Compound & Space group & Case & Functional & Remark & Result & expt. \\
\hline
ZrTiSe3Te & Cm & -2% biaxial strain in the (100) plane & DFT-HSE06 & - & density of states within about 0.2 eV of the Fermi energy 0.100 states/eV per atom & - \\
LiLaCaSSe$_{2}$ & Cmcm & - & DFT-PBEsol & - & Θ$_{D}$ (elastic) 240.7 K & - \\
Au$_{2}$AgPd$_{4}$ & C2 & Imm2 order & DFT (LDA) & - & density of states within about 0.4 eV of the Fermi energy 1.100 states/eV per atom & - \\
CaZnSi & P-6m2 & - & DFT-PBEsol & - & elastic tensor component C$_{13}$ 29.92 GPa; elastic tensor component C$_{33}$ 69.82 GPa; elastic tensor component C$_{44}$ 33.62 GPa; Poisson's ratio (Hill) 0.220; polycrystalline longitudinal elastic wave velocity v$_{l}$ 5.653 km/s; speed of sound (shear waves, polycrystal) 3.388 km/s & - \\
C$_{14}$H$_{10}$N$_{4}$O$_{4}$ & P$\bar{1}$ & at 1 GPa & rVV10 & - & conduction-band effective mass 3.31 m₀ & - \\
Sm$_{3}$S$_{4}$ & I$\bar{4}$3d & - & MACE-MPA-0 (machine-learned potential) & - & mean atomic volume 21.8 Å3/atom & volume 22.27 Å³/atom (diffraction) \\
HgCsSbCl$_{6}$ & P312 & - & evGW@r2SCAN & - & calculated E$_{g}$ (direct) 5.274 eV & - \\
SnHg$_{2}$S$_{2}$Te & P3m1 & - & SCAN & - & calculated VBM–CBM gap 0.00 eV & - \\
Ag$_{15}$P$_{4}$S$_{16}$Cl$_{3}$ & I$\bar{4}$3d & +1.5% biaxial strain in the (110) plane & r2SCANh & - & calculated VBM–CBM gap 2.35 eV & - \\
Mo$_{4}$W$_{2}$Nb & C2/m & at 12 GPa & r2SCAN+rVV10 & - & density of states within about 0.2 eV of the Fermi energy 0.442 states/eV per atom & - \\
PtNi2Cu2Al5 & P4mm & - & DFT-r2SCAN & - & formation energy per atom -0.55 eV/atom & - \\
Al$_{4}$CuPtBa$_{2}$ & Amm2 & - & SevenNet-l3i5 (machine-learned potential) & - & formation energy per atom -0.54 eV/atom & - \\
HgAsSb & P4/nmm & - & optB88-vdW & - & density of states within about 0.2 eV of the Fermi energy 0.379 states/eV per atom & - \\
SrCuO2 & Cmmm & - & DFT-HSE06 & doubtful: it includes the strain energy of another functional's geometry & formation energy per atom -1.58 eV/atom & - \\
Cr$_{2}$VTiN$_{4}$ & Pmmm & - & TASK & - & density of states within about 0.2 eV of the Fermi energy 0.466 states/eV per atom; spin polarization near the Fermi level 58.15 %; largest single-site spin moment (m$_{max}$) 3.127 Bohr magnetons & - \\
Au$_{3}$PdNaC$_{6}$N$_{6}$ & P312 & at 4 GPa & OFR2 & doubtful: the average over energy may be far from the value at the Fermi level itself, and can even change the other way & density of states within about 0.4 eV of the Fermi energy 0.333 states/eV per atom & - \\
NiAgBa$_{2}$Sb$_{2}$ & P$\bar{6}$m2 & - & DFT-r2SCAN & - & mean atomic volume 30.2 Å3/atom & - \\
BeCuSe$_{2}$ & I$\bar{4}$2d & +1% uniaxial strain along [110], other dimensions held & PBEsol+DMFT & - & max. long-lived d moment (PM state) 0.035 Bohr magnetons; max. instantaneous d moment 0.452 Bohr magnetons; quasiparticle mass enhancement 1.018 & - \\
RuGdGe$_{2}$ & P2$_{1}$/m & - & DFT-PBEsol & - & density ρ 8.764 g/cm^3; mean nearest-neighbour distance 2.523 Å; unit-cell parameter a 4.445 Å; unit cell dimension b 4.283 Å; unit-cell parameter c 8.271 Å; lattice angle β of the conventional cell 103.8 degrees & - \\
Al$_{4}$NiTi & F222 & - & MACE-MPA-0 (machine-learned potential) & without LO-TO splitting & top zone-centre optical mode 352 1/cm & - \\
Hg$_{2}$Sn$_{2}$SeTe$_{3}$ & R$\bar{3}$m & - & DFT-r2SCAN & - & formation energy per atom -0.17 eV/atom & - \\
Pb$_{5}$CoGd & P4/mmm & +2% biaxial strain in the (001) plane & HISS & - & mean atomic volume 27.7 Å3/atom & - \\
Pt$_{2}$Fe$_{2}$V & C2/m & - & DFT-PBEsol & doubtful & formation energy per atom -0.28 eV/atom & - \\
CH$_{7}$N$_{7}$O$_{4}$ & Pc & -3% biaxial strain in the (001) plane & r2SCAN+D3(BJ) & - & mean atomic volume 8.7 Å3/atom & unstrained CH7N7O4 (Pc): volume 9.59 Å³/atom (293 K, diffraction) \\
ScYCs$_{2}$Se$_{4}$ & P$\bar{3}$m1 & on the lattice of Cs2YScS4 & rSCAN & - & conduction-band effective mass 0.49 m₀ & - \\
In$_{2}$CaTe$_{4}$ & I422 & -3% biaxial strain in the (001) plane & DFT-HSE06 & - & lattice strain Δd/d$_{0}$ of the (001) planes 1.170 % & - \\
In$_{2}$MgSe$_{2}$Te$_{2}$ & C2 & - & SevenNet-0 (machine-learned potential) & - & mean atomic volume 33.0 Å3/atom & - \\
ε-TaN & P$\bar{6}$2m & +3% uniaxial strain along [1-100] & MACE-MPA-0 (machine-learned potential) & - & ΔE vs. the undeformed cell 7.215 meV per atom; applied uniaxial stress (σ > 0 for tension) 6.854 GPa & - \\
Pd2Fe2Co3 & R3m & - & DFT-PBEsol & - & density of states within about 0.2 eV of the Fermi energy 1.042 states/eV per atom; spin polarization near the Fermi level -62.69 %; largest single-site spin moment (m$_{max}$) 2.776 Bohr magnetons & - \\
Ag$_{3}$NO$_{3}$Se & R3c & - & DFT-PBEsol & - & unit-cell parameter a 8.365 Å; unit-cell parameter c 11.62 Å; density ρ 6.574 g/cm^3; mean nearest-neighbour distance 1.859 Å & a = 8.462, c = 11.372 Å (crystal structure determination) \\
La2Pd2O7 & Fd-3m & - & mTASK & - & calculated VBM–CBM gap 1.05 eV & - \\
CoAgRu & Pmm2 & on the lattice of RuIrCo & DFT-PBEsol & - & R(589 nm) 71.49 %; optical constant n at 589 nm 3.156; optical extinction coefficient at a wavelength of 589 nm 5.197; optical constant n at 193 nm 0.993; optical extinction coefficient at a wavelength of 193 nm 2.002 & - \\